First-principles data

Compound  Symmetry  Case  experiment  Functional  Result
V₂SiO₅  P-1  -  -  HSE06  calculated smallest valence-to-conduction band separation at the same k-point 3.04 eV
(100) Rb₆AlSb₃ surface  P2₁/m  -  -  r2SCAN+rVV10  surface formation energy 0.3 J m-2
SrZr₄Te₈  C2/m  -  -  PBEsol  net magnetization 0.0 μB per atom
Sr₂CaO₃  Fddd  -  -  r2SCAN  theoretical density 4.55 g/cm^3; E_hull (compound itself excluded from the hull) 26 meV per atom; atomization energy per atom 5.39 eV atom⁻¹
Ti3SiN2  P63/mmc  -  -  r2SCAN, from the Fermi surface  average plasma frequency ω_p 3.15 eV
CdBeTe₂  I-42d  -  -  strained cells' stresses (r2SCAN)  longitudinal (P-wave) modulus fed into AMSET 81 GPa
(112) HfZnAl₂ surface  Cmcm  -  -  r2SCAN  work function 4.3 eV
Zr4N3  C2/m  (31-1) surface  -  r2SCAN  surface formation energy 1.6 J m-2
AgIn₅Te₈  P-42m  -  -  r2SCAN  high-frequency dielectric constant ε_∞ (r2SCAN) 9.06
BaCu2SnSe4  Ama2  (100) surface  -  r2SCAN  ionisation energy 3.8 eV
RuAsTe  P21/c  -  -  DD-r2SCANH with spin-orbit coupling  calculated energy gap 1.3 eV
SrMg₂Sb₂  P-3m1  -  -  r2SCAN+rVV10  formation energy -0.9 eV atom⁻¹
(331) Cu₂TiAl surface  Fm-3m  -  -  r2SCAN  work function 4.1 eV
ScSb  P6₃/mmc  -  ScSb (Fm-3m): formation enthalpy -224 kJ/mol (298 K, direct synthesis calorimetry)  r2SCAN+rVV10  formation energy -1.1 eV atom⁻¹
Co₅Ni₃Al₁₈  Cm  -  -  r2SCAN  energy width of the hyperbolic regime 0.00 eV; C*_ab 1; CIELAB lightness 75; a* value 1; b* 0.0; smallest eigenvalue of the plasma frequency tensor 2.39 eV
CdPt₃O₆  Cmmm  temperature: 300  -  Boltzmann equation in r2SCAN  directionally averaged lattice contribution to the thermal conductivity at 300 K (DFT, r2SCAN) 41.61 W m-1 K-1; minimum over directions of the lattice thermal conductivity κ_l at 300 K from r2SCAN Boltzmann transport 33.18 W m-1 K-1; lattice thermal conductivity anisotropy ratio κ_max/κ_min at 300 K (BTE, r2SCAN) 1.56; average phonon linewidth-to-frequency ratio at 300 K from the Boltzmann transport equation with r2SCAN 0.47 %; coherence fraction κ_C/(κ_P + κ_C) at 300 K from r2SCAN BTE calculations 0.44 %
LiAg₃  I4/mmm  -  -  r2SCAN  ρ(300 K) 4 μΩ-cm
Cs₂LiTbCl₆  Fm-3m  -  -  r2SCAN  bulk modulus 23 GPa
ScV₂O₆  Cm  start: HSE06  -  G₀W₀@HSE06  G₀W₀(HSE06) fundamental gap 2.28 eV; minimum spin-conserving direct band gap (HSE06+G0W0) 2.39 eV; splitting between majority- and minority-spin conduction band edges in HSE06-based G0W0 0.00 eV; energy separation between spin-up and spin-down valence band maxima from one-shot GW on HSE06 2.41 eV
Sr₃CoSb₂O₉  C2/m  -  -  r2SCAN+rVV10, calibrated  isomer shift δ(¹²¹Sb) 7.93 mm/s
SrCu₂(SeO₃)₂Cl₂  P2₁  -  -  Boltzmann equation in r2SCAN+U  κ_C/(κ_P + κ_C) at T = 300 K (r2SCAN+U phonon BTE) 20.00 %; mean phonon Γ/ω (r2SCAN+U, 300 K) 2.8 %
HgMn₂Te₄  Fd-3m  -  -  r2SCAN  energy width of the hyperbolic regime 0.00 eV; C*_ab 7; CIELAB lightness 66; a* value -7; b* 2; smallest eigenvalue of the plasma frequency tensor 2.43 eV
Mg2Sn2As3P  C2  -  -  r2SCAN  shear modulus 26 GPa; E 68 GPa
Au₂Se₃  Fdd2  -  Au2Se3 (amorphous): density 4.65 g/cm³  r2SCAN+rVV10  theoretical density 7.44 g/cm^3; E_hull (compound itself excluded from the hull) 204 meV per atom; atomization energy per atom 3.01 eV atom⁻¹